Computed values

At the r2SCAN level, BaCu₂Sb₂ (P4/nmm) shows a density of 7.14 g/cm³, an energy above competing phases of -9 meV/atom, a cohesive energy of 3.53 eV/atom and a states at Fermi level of 0.32 per eV per atom.

According to r2SCAN fit to orders, Monte Carlo, CoMnS2 (I-42d) (transition: Curie) has a Curie temperature by the fit to orders of 401 K.

At the r2SCAN+U+rVV10 level, Cs3Mo2Cl9 (P63/mmc) shows a volume of 29.2 Å³/atom. Experiment gives it a volume of 29.37 Å³/atom (diffraction).

At the r2SCAN level, RbVCl6 (F-43m) shows a volume of 30.0 Å³/atom.

According to r2SCAN, VW₂Ir₄Ga (Pmm2) has a volume of 14.5 Å³/atom.

At the PBE level, Ta₂MoRh (Fm-3m) shows a formation energy of -0.30 eV/atom.

According to r2SCAN+rVV10, Ta₂O₃F₄ (P2₁/m) has a formation energy of -3.28 eV/atom.

According to HSE06, Mn₂TlAsTe (P3m1) has a calculated least direct gap of 1.60 eV.